Calculated properties

We ran r2SCAN on SnSi3 in P3m1, No. 156 and found that its average volume per atom is 23.5 Å³ per atom.
We ran r2SCAN on the (10-10) face of InCsI2 in P-3m1, No. 164 (film thickness 9.0 Å) and found that its valence band maximum below the vacuum level is 5.38 eV.
We ran r2SCAN on C at the B position (CB) (site 2 of 3) in molybdenum diboride in P63/mmc, No. 194 (3.12% C substitution) and found that its electronic density of states near the Fermi level (within about 0.4 eV) is 0.291 states/eV per atom.
When the (010) face of Mo2W3 in Fmmm, No. 69 (film thickness 6.7 Å) is calculated with PBEsol, the work function φ is 4.92 eV.
When a neutral Ti vacancy defect (VTi) (3-fold site) in Al2Ta3Ti3C4 in P-3m1, No. 164 (48-atom cell, μ_i = μ_i(pure element)) is calculated with PBE (remark: doubtful: it includes the strain energy of another functional's geometry), the formation energy is 4.96 eV.
We ran MACE-MPA-0 (machine-learned potential) on CsCl-type ruthenium monosilicide in Pm-3m, No. 221 and found that its average volume per atom is 12.6 Å³ per atom.
When InAlPAs in I212121, No. 24 is calculated with PBE+D4 (remark: doubtful: it includes the strain energy of another functional's geometry), the formation enthalpy is -0.33 eV per atom.
Experiment gives GaSb (F-43m) a formation enthalpy of -41.9 kJ/mol. When gallium antimonide-I is calculated with PET-OMat-S (machine-learned potential), the formation enthalpy is -0.14 eV per atom.
Experimentally, PbS (Fm-3m) has an ionisation energy of 5 eV (photoemission threshold). When the (110) face of galena (lead(II) sulfide) in Fm-3m, No. 225 (film thickness 12.5 Å) is calculated with r2SCAN, the valence band maximum below the vacuum level is 4.64 eV.
We ran PW91 on the (100) surface of Sc3CoC4 in Immm (6.8 Å film) and found that its work function φ is 2.93 eV.
When HgCdTe2 in P-4m2, No. 115 is calculated with PET-MAD-S 1.6 (machine-learned potential), the elastic Debye temperature θ_D is 120.6 K.
We ran PBE on the (010) surface of CaLa5 in C2/m (3.8 Å film) and found that its ⟨d_NN⟩ is 3.475 Å, its distance between the top and bottom atomic planes of the slab is 2.788 Å and its smallest interatomic separation is 3.256 Å.